{"formula": "CaY2InN", "sg": "P4/mmm", "case": "Hf replacing Ca, 25% Hf", "xc": "r2SCAN", "DOS within ~0.4 eV of E_F [states/eV per atom]": 0.309}
{"formula": "CoSn", "sg": "Pm-3m", "xc": "r2SCAN", "net magnetization [μB per atom]": 0.48}
{"formula": "NbRuCoNi", "sg": "Pmmm", "case": "neutral missing Nb atom, 32-atom cell", "xc": "PBEsol", "DOS within ~0.4 eV of E_F [states/eV per atom]": 1.087, "spin polarisation near the Fermi level [%]": -11.30, "cell spin magnetic moment [μB]": 8.995, "largest local spin magnetic moment μ_spin [μB]": 0.900}
{"formula": "NiV2Se4", "case": "(010) film, about 8 Å thick, with Te for the outermost Se", "xc": "optPBE-vdW", "DOS within ~0.2 eV of E_F [states/eV per atom]": 0.716, "spin polarisation near the Fermi level [%]": 3.70, "largest local spin magnetic moment μ_spin [μB]": 1.110}
{"formula": "SrScIn", "sg": "P4/nmm", "case": "(100) surface, 12.3 Å film", "xc": "HSE06", "EA [eV]": 3.14}
{"formula": "Ta3B2As", "sg": "P6_3/mmc", "case": "neutral Ta self-interstitial, 36-atom cell", "xc": "HSE06", "DOS within ~0.4 eV of E_F [states/eV per atom]": 0.187}
{"formula": "Zn2Al3", "sg": "P-3m1", "case": "(0001) surface, 11.5 Å film", "xc": "rMS-RPBEl", "E_vac − E_F [eV]": 3.80}
{"formula": "Sr2Rh4PdSb3", "sg": "P-4m2", "case": "neutral missing Sb atom (4-fold site), 30-atom cell", "xc": "HSE06", "DOS within ~0.4 eV of E_F [states/eV per atom]": 0.486}
{"formula": "NbW3Se5Te3", "sg": "P1", "case": "Cl substituting for Se (site 5 of 5), 1 in 10", "xc": "rev-vdW-DF2", "DOS within ~0.4 eV of E_F [states/eV per atom]": 0.377}
{"formula": "MgZrTiO5", "sg": "Cm", "case": "neutral missing Ti atom (site 2 of 2), 48-atom cell", "xc": "PBEsol", "computed energy gap between occupied and unoccupied states [eV]": 0.478}
{"formula": "BaSrCd2Hg2", "sg": "Imm2", "xc": "PET-OMAD-S (machine-learned potential)", "bulk modulus [GPa]": 35}
{"formula": "IrGe", "sg": "Pnma", "xc": "PET-MAD-S 1.6 (machine-learned potential)", "atomic volume [A^3/atom]": 15.7, "expt.": "volume 15.37 Å³/atom (diffraction)"}
{"formula": "VAgGa", "sg": "P4/nmm", "case": "Cr replacing vanadium, 1 in 8", "xc": "HSE06", "DOS within ~0.4 eV of E_F [states/eV per atom]": 0.327}
{"formula": "UPdSn", "sg": "P6_3/mmc", "xc": "PET-OMat-S (machine-learned potential)", "formation enthalpy [eV per atom]": -0.40}
{"formula": "La5Ga2Sn", "sg": "I4/mcm", "case": "neutral Sn-on-La antisite (6-fold site), 32-atom cell", "xc": "r2SCAN", "DOS within ~0.4 eV of E_F [states/eV per atom]": 0.822}
{"formula": "stannite Cu2HgGeS4", "case": "Pd replacing Hg, 1 in 4", "xc": "r2SCAN", "substitution energy [eV]": 0.30}